PET-OMat-S (machine-learned potential) run on SiGe11 (space group P3m1), uniaxial strain ε = +0.75% along [11-20] finished: strain energy per atom = 0.387 meV atom⁻¹, uniaxial stress (tension positive) = 0.745 GPa
DFT-LDA run on CoPd3 (space group P63/mmc), lattice parameters set to CoNi3 values finished: D(E) averaged from about 0.2 eV below to about 0.2 eV above E_F = 1.139 states/eV per atom, spin polarization P close to the Fermi level = -47.30 %, maximum local spin moment = 1.681 μ_B [measured: unstrained CoPd3 (alloy, Fm-3m): ordered moment 2 μB (for Co, neutron diffuse scattering)]
DFT-LDA run on Ag2Cu2PF (space group P4mm), at 15 GPa finished: cell parameter a = 3.626 Å, lattice constant c = 5.589 Å, crystallographic density D_x = 8.877 g cm⁻³, ⟨d_NN⟩ = 2.260 Å, min. F–1NN distance = 2.229 Å, largest F–ligand distance in the first coordination shell = 2.323 Å
GGA-PBEsol run on gallium(II) selenide (GaSe), ultrathin sheet, biaxially strained in plane by +1.2% finished: VBM depth below vacuum = 5.81 eV
HSE run on tungsten dioxide (WO2), ultrathin sheet finished: VBM depth below vacuum = 7.03 eV
GGA-PBEsol run on ordered W0.5Mo0.5Si2 (space group P4/mmm), uniaxial strain ε = +2% along [110] finished: cell parameter a = 3.227 Å, lattice constant c = 7.798 Å, crystallographic density D_x = 8.021 g cm⁻³, ⟨d_NN⟩ = 2.583 Å, min. Si–1NN distance = 2.564 Å, largest Si–ligand distance in the first coordination shell = 2.659 Å
PET-OMAD-S (machine-learned potential) run on LaSr4 (space group R-3m) finished: single-crystal elastic constant C44 = 5.53 GPa, Poisson's ratio (Voigt–Reuss–Hill average) = 0.293, speed of sound (longitudinal, polycrystalline) = 2.606 km/s, v_t (polycrystal) = 1.410 km/s, Debye characteristic temperature from elastic data = 129.6 K
rev-vdW-DF2 run on HfSi5C6 (space group R3) finished: calculated smallest direct gap = 2.121 eV
r²SCAN run on ZrW3Si4 (space group Cmc21) finished: crystallographic density D_x = 10.50 g cm⁻³, ⟨d_NN⟩ = 2.508 Å, cell parameter a = 8.227 Å, b lattice parameter = 9.671 Å, lattice constant c = 6.004 Å, average W-site bond length (7 nearest neighbors) = 2.599 Å
GGA-PBE run on PtNi5 (space group Cmmm), uniaxial strain ε = +2% along [001] finished: D(E) averaged from about 0.2 eV below to about 0.2 eV above E_F = 1.654 states/eV per atom, spin polarization P close to the Fermi level = -75.44 %, maximum local spin moment = 0.687 μ_B, strain energy per atom = 2.278 meV atom⁻¹, uniaxial stress (tension positive) = 3.322 GPa
rev-vdW-DF2 run on boron nitride (BN) (space group Fmm2), uniaxial strain ε = -1% along [010] finished: cell parameter a = 2.513 Å, b lattice parameter = 6.492 Å, lattice constant c = 4.344 Å, crystallographic density D_x = 2.326 g cm⁻³, ⟨d_NN⟩ = 1.449 Å, min. N–1NN distance = 1.449 Å [measured: unstrained BN (cubic, zinc blende, F-43m): density 3.4863 g/cm³ (X-ray diffraction)]
r²SCAN run on Ba3ZrSn2O9 (space group P4/mmm) finished: heat of formation = -2.85 eV/atom
MACE-MPA-0 (machine-learned potential) run on ZnBi2PbO6 (space group R3) (remark: without LO-TO splitting) finished: top zone-centre optical mode = 542 1/cm
r²SCAN run on PdAu3Sn (space group P3m1), -2.25% biaxial strain in the (0001) plane finished: lattice strain perpendicular to the (0001) planes = 3.205 %
GGA-PBE run on ZrSSe (space group C2/m) finished: calculated band gap = 0.18 eV [measured: ZrSSe (alloy, P-3m1): band gap 1.32 eV (optical absorption)]
r²SCAN run on La2V2O9 (space group C2/m) finished: D(E) averaged from about 0.4 eV below to about 0.4 eV above E_F = 0.085 states/eV per atom
PET-OMat-S (machine-learned potential) run on Ga3BP3Sb (space group P3m1) finished: Voigt–Reuss–Hill shear modulus = 35.34 GPa, polycrystalline Young's modulus (Hill) = 91.41 GPa, single-crystal elastic constant C11 = 112.4 GPa, single-crystal elastic constant C12 = 45.15 GPa, single-crystal elastic constant C13 = 46.52 GPa, single-crystal elastic constant C33 = 175.4 GPa
r²SCAN run on MnP-type NiSi (space group Pnma), at 12 GPa finished: D(E) averaged from about 0.2 eV below to about 0.2 eV above E_F = 0.231 states/eV per atom
LDA (VWN) run on HfTiSi2 (space group Pmc21), +2.4% uniaxial strain along [100] finished: calculated band gap = 0.00 eV
GGA-PBEsol run on GaAlAsSb (space group P3m1), biaxially strained by +2% in the (0001) plane, cell otherwise fixed (remark: without LO-TO splitting) finished: top zone-centre optical mode = 304 1/cm
MACE-MPA-0 (machine-learned potential) run on germanium monosulfide (GeS) (space group R3m), (0001) plane strained biaxially by -1.5% (remark: doubtful: it relaxed to a cell whose proportions differ from the given one's by over 8%) finished: V/N = 20.9 Å3/atom [measured: unstrained GeS (Pnma): volume 20.48 Å³/atom (diffraction)]
GGA-PBE run on NiCu2Al (space group P2/m), (001) plane strained biaxially by -0.5% finished: D(E) averaged from about 0.2 eV below to about 0.2 eV above E_F = 0.451 states/eV per atom, mean Fermi speed = 5.351 10⁵ m/s, strain energy per atom = 0.672 meV atom⁻¹
GGA-PBEsol run on VTiSi2 (space group Pmmm), lattice parameters set to HfTiSi2 values finished: D(E) averaged from about 0.2 eV below to about 0.2 eV above E_F = 0.908 states/eV per atom, mean Fermi speed = 3.050 10⁵ m/s
HSE run on WVS4 (space group P-6m2) finished: magnetic moment per atom = 0.17 Bohr magnetons per atom
GGA-PBE run on ordered Sc0.5Al0.5N (space group P4/mmm), external pressure of 9 GPa (remark: without LO-TO splitting) finished: top zone-centre optical mode = 653 1/cm
rev-vdW-DF2 run on WMoSTe3 (space group Pmc21), +3% biaxial strain in the (001) plane (remark: doubtful) finished: orientationally averaged effective hole mass (harmonic average) = 1.250 m_e, strain energy per atom = 21.07 meV atom⁻¹
SevenNet-0 (machine-learned potential) run on Zn3InAlO6 (space group R3m) finished: V/N = 12.0 Å3/atom
HSE06@PBE run on Hf3ZrO8 (space group Pmm2), at 2 GPa finished: calculated band gap = 6.39 eV
r²SCAN run on Cd6S5Se (space group P-3m1) (remark: doubtful: it includes the strain energy of another functional's geometry) finished: heat of formation = -0.72 eV/atom
GGA-PBE run on BaTiInSi2 (space group Cmmm) finished: V/N = 23.5 Å3/atom
DFT-LDA run on SnC (space group P3m1) finished: crystallographic density D_x = 6.974 g cm⁻³, ⟨d_NN⟩ = 2.161 Å, cell parameter a = 3.529 Å, lattice constant c = 28.85 Å, average Sn-site bond length (4 nearest neighbors) = 2.162 Å
HSE06@PBE run on HfZr3S2Se6 (space group Pm) finished: calculated band gap = 1.00 eV